Calculated properties

Compound & Symmetry & Case & Method & Remark & Result & measured \\
\hline
trigonal SnPtSSe3 & No. 156 & - & PET-OMAD-S (machine-learned potential) & doubtful: it includes the strain energy of another functional's geometry & formation enthalpy -0.40 eV per atom & - \\
tetragonal Hf2CrMoN4 & No. 99 & - & PET-OMat-S (machine-learned potential) & not the ground state & average volume per atom 10.7 Å³ per atom & - \\
GeBi2Te4 & - & two-dimensional (2D) nanosheet, biaxial in-plane strain ε = +2% & HSEsol & doubtful & electron affinity χ 5.21 eV & - \\
alpha-LiAlO2 & - & (0001) plane strained biaxially by +1.2% & PET-MAD-S 1.6 (machine-learned potential) & - & average volume per atom 8.1 Å³ per atom & unstrained LiAlO2 (P41212): volume = 10.43 Å³/atom (345 K, diffraction) \\